{"compound": "tetragonal Al₂GaP₂As", "space_group": "I4mm, #107", "system": "+0.5% equibiaxial strain in (110)", "method": "DFT-HSE06", "calculated band gap E_g [eV]": 0.00}
{"compound": "monoclinic TiSnS₂Se₂", "space_group": "Cm, #8", "system": "[010] axis strained uniaxially by -1.6%", "method": "TM", "calculated band gap E_g [eV]": 0.00}
{"compound": "rhombohedral Sc₄Li₄Te₇Se", "space_group": "R3m, #160", "method": "evGW0@PBEsol", "calculated band gap E_g [eV]": 1.54}
{"compound": "rhombohedral SnBiSe₃", "space_group": "R3̄, #148", "system": "-1.6% equibiaxial strain in (0001)", "method": "rev-vdW-DF2", "calculated band gap E_g [eV]": 0.00}
{"compound": "rhombohedral Ti₂Au₂C", "space_group": "R3̄m, #166", "method": "DFT-PBEsol", "calculated band gap E_g [eV]": 0.00}
{"compound": "orthorhombic Y₂ReRu₂", "space_group": "Immm, #71", "method": "DFT-HSE06", "calculated band gap E_g [eV]": 0.00}
{"compound": "CuGeSiP3", "space_group": "Cm", "system": "Cm order with 57% unlike pairs", "method": "DFT-PBEsol", "calculated band gap E_g [eV]": 0.00}
{"compound": "rhombohedral gallium(II) sulfide", "space_group": "R3̄m, #166", "system": "+1% equibiaxial strain in (101̄0)", "method": "MN12-SX", "calculated band gap E_g [eV]": 2.61, "experimental value": "GaS (3-layer polytype, R-3m): band gap 2.55 eV (film, room-temperature photoluminescence)"}
{"compound": "tetragonal Cu₂CdSnTe₄", "space_group": "I4̄2m, #121", "system": "+1.2% equibiaxial strain in (110)", "method": "B3PW91", "calculated band gap E_g [eV]": 0.82}
{"compound": "monoclinic Ba₃Cd₄Ge₂", "space_group": "C2/m, #12", "method": "MVS", "calculated band gap E_g [eV]": 0.00}
{"compound": "In4PSb3", "space_group": "I-42m", "method": "DFT-HSE06", "calculated band gap E_g [eV]": 0.46}
{"compound": "monoclinic Fe₂TeSeS₂", "space_group": "Pm, #6", "method": "DFT-HSE06", "remark": "doubtful", "calculated band gap E_g [eV]": 0.34}
{"compound": "rhombohedral MgLa₂HfO₆", "space_group": "R3̄, #148", "method": "DFT-r2SCAN", "calculated band gap E_g [eV]": 4.95}
{"compound": "monoclinic silver indium selenide", "space_group": "Pm, #6", "system": "Pm atomic arrangement with 67% mixed pairs", "method": "DFT-r2SCAN", "remark": "doubtful: the gap is so narrow that the bands may be crossed or inverted", "calculated band gap E_g [eV]": 0.13, "experimental value": "AgInSe2 (chalcopyrite, I-42d): band gap 1.24 eV"}
{"compound": "Cs2UO4", "space_group": "I4/mmm", "system": "+1.5% biaxial strain in the (001) plane", "method": "DFT-PBEsol", "calculated band gap E_g [eV]": 1.79}
{"compound": "monoclinic C₄HN₅", "space_group": "P2₁/c, #14", "system": "at 6 gigapascals", "method": "DD-r2SCANH", "calculated band gap E_g [eV]": 6.07}
{"compound": "rhombohedral Fe₆Co", "space_group": "R3̄m, #166", "system": "at 1.5 gigapascals", "method": "DFT-HSE06", "calculated band gap E_g [eV]": 0.00}
{"compound": "rhombohedral Pb₂Y₂ZnW₂O₁₂", "space_group": "R3̄, #148", "method": "DFT-PBEsol", "calculated band gap E_g [eV]": 2.50}
{"compound": "orthorhombic cesium lead bromide", "system": "[010] axis strained uniaxially by -1.6%", "method": "DFT-HSE06", "calculated band gap E_g [eV]": 3.83}
{"compound": "GeSi2", "space_group": "P-3m1", "system": "+1.2% biaxial strain in the (0001) plane", "method": "DFT-HSE06", "calculated band gap E_g [eV]": 0.74}
{"compound": "Ga2SeS", "space_group": "R3m", "system": "+2% biaxial strain in the (0001) plane", "method": "HSE06@PBE", "calculated band gap E_g [eV]": 1.57}
{"compound": "orthorhombic NiAuIn", "space_group": "Imma, #74", "method": "DFT-r2SCAN", "calculated band gap E_g [eV]": 0.00}
{"compound": "trigonal Li₂ThBi₂", "space_group": "P3̄m1, #164", "method": "DD-r2SCANH", "calculated band gap E_g [eV]": 0.97}
{"compound": "rhombohedral ordered Hf₀.₂Ti₀.₈C", "space_group": "R3̄m, #166", "system": "[112̄0] axis strained uniaxially by +3%", "method": "DFT-r2SCAN", "calculated band gap E_g [eV]": 0.00}
{"compound": "tetragonal Li₂HgSiSe₄", "space_group": "I4̄2m, #121", "method": "DFT-r2SCAN", "calculated band gap E_g [eV]": 1.60}
{"compound": "tetragonal Ta₃Cr₂", "space_group": "I4/mmm, #139", "system": "+2.4% equibiaxial strain in (001)", "method": "DFT-r2SCAN", "calculated band gap E_g [eV]": 0.00}
{"compound": "rhombohedral KYIn₂Cl₆", "space_group": "R3, #146", "system": "R3 atomic arrangement with 40% mixed pairs", "method": "DD-PBE0", "remark": "doubtful: a label or description may not fit the structure that was computed", "calculated band gap E_g [eV]": 4.92}
{"compound": "TiNiSi-type MnCoGe", "system": "[100]–[001] shear strain: +1.12%", "method": "SOGGA", "calculated band gap E_g [eV]": 0.00}
{"compound": "PbZnSSe", "space_group": "R-3m", "method": "DFT-r2SCAN", "remark": "doubtful: the gap is so narrow that the bands may be crossed or inverted", "calculated band gap E_g [eV]": 0.02}
{"compound": "tetragonal ReCoIn", "space_group": "I4mm, #107", "system": "in the unit cell of MnCoIn", "method": "DFT-HSE06", "calculated band gap E_g [eV]": 0.00}
{"compound": "TiCrN", "space_group": "P4/nmm", "method": "DFT-PBEsol", "calculated band gap E_g [eV]": 0.00}
{"compound": "rhombohedral Fe₅Co₂Pt", "space_group": "R3m, #160", "system": "in the unit cell of Fe₅Co₂Ni", "method": "DFT-HSE06", "calculated band gap E_g [eV]": 0.00}